Sc4Ni2IrCu in R-3m, No. 166 / DFT (r2SCAN) / bare Drude plasma energy 4.78 eV / position of the lowest plasmon resonance 13.29 eV / −ε1/ε2 at 633 nm 0.30 / solar absorptance of an opaque sample 42 % / T_lum (film thickness 10 nm) 45 % / width of the hyperbolic region 0.00 eV
MgTiPd6 in P4/mmm, No. 123 / DFT (r2SCAN) / bare Drude plasma energy 4.51 eV / minimum unscreened plasma energy over polarizations 3.74 eV / position of the lowest plasmon resonance 8.63 eV / −ε1/ε2 at 633 nm 0.10 / solar absorptance of an opaque sample 38 % / T_lum (film thickness 10 nm) 13 %
Hf2Fe3Ru in P6_3/mmc, No. 194 / DFT (r2SCAN) / bare Drude plasma energy 2.88 eV / minimum unscreened plasma energy over polarizations 2.48 eV / position of the lowest plasmon resonance 16.65 eV / solar absorptance of an opaque sample 40 % / T_lum (film thickness 10 nm) 16 % / width of the hyperbolic region 0.00 eV
nickel monosilicide in C2/m, No. 12 / DFT (r2SCAN) / bare Drude plasma energy 5.80 eV / minimum unscreened plasma energy over polarizations 5.13 eV / position of the lowest plasmon resonance 21.02 eV / solar absorptance of an opaque sample 46 % / T_lum (film thickness 10 nm) 26 % / width of the hyperbolic region 0.00 eV [observed: NiSi (Pnma): plasma energy = 3.8 eV (Drude fit to optical constants)]
V4WMo4 in I4/mmm / DFT (r2SCAN) / bare Drude plasma energy 6.74 eV / minimum unscreened plasma energy over polarizations 6.39 eV / position of the lowest plasmon resonance 11.47 eV / −ε1/ε2 at 633 nm 0.06 / solar absorptance of an opaque sample 33 % / T_lum (film thickness 10 nm) 15 %
Y3Ag2Ga in P4/mmm, No. 123 / DFT (r2SCAN) / bare Drude plasma energy 3.62 eV / minimum unscreened plasma energy over polarizations 3.12 eV / position of the lowest plasmon resonance 11.88 eV / −ε1/ε2 at 633 nm 0.31 / solar absorptance of an opaque sample 43 % / T_lum (film thickness 10 nm) 34 %
Hf2PS in R3m, No. 160 / DFT (r2SCAN) / bare Drude plasma energy 4.35 eV / minimum unscreened plasma energy over polarizations 4.04 eV / position of the lowest plasmon resonance 20.28 eV / −ε1/ε2 at 633 nm 0.32 / solar absorptance of an opaque sample 42 % / T_lum (film thickness 10 nm) 28 %
Ti5N3H2 in R-3m, No. 166 / DFT (r2SCAN) / bare Drude plasma energy 2.88 eV / minimum unscreened plasma energy over polarizations 2.73 eV / position of the lowest plasmon resonance 4.45 eV / photon-energy span of the clear window above the plasmon 0.00 eV / −ε1/ε2 at 633 nm 0.14 / solar absorptance of an opaque sample 39 %
ZrTaC in P3m1, No. 156 / DFT (r2SCAN) / bare Drude plasma energy 3.67 eV / minimum unscreened plasma energy over polarizations 3.54 eV / position of the lowest plasmon resonance 18.45 eV / solar absorptance of an opaque sample 49 % / T_lum (film thickness 10 nm) 26 % / width of the hyperbolic region 0.00 eV
AgAu5Zn3 in P6_3/mcm, No. 193 / DFT (r2SCAN) / bare Drude plasma energy 7.92 eV / minimum unscreened plasma energy over polarizations 7.46 eV / −ε1/ε2 at 633 nm 2.1 / solar absorptance of an opaque sample 19 % / T_lum (film thickness 10 nm) 38 % / width of the hyperbolic region 0.00 eV
Pd3In8Ga in Pm-3m, No. 221 / DFT (r2SCAN) / bare Drude plasma energy 6.03 eV / position of the lowest plasmon resonance 11.97 eV / −ε1/ε2 at 633 nm 0.60 / solar absorptance of an opaque sample 24 % / T_lum (film thickness 10 nm) 17 % / average interband contribution to Im(ε) in the 800–2500 nm range 55
TiVMoMn in F-43m, No. 216 / DFT (r2SCAN) / bare Drude plasma energy 5.32 eV / position of the lowest plasmon resonance 10.25 eV / solar absorptance of an opaque sample 40 % / T_lum (film thickness 10 nm) 18 % / average interband contribution to Im(ε) in the 800–2500 nm range 36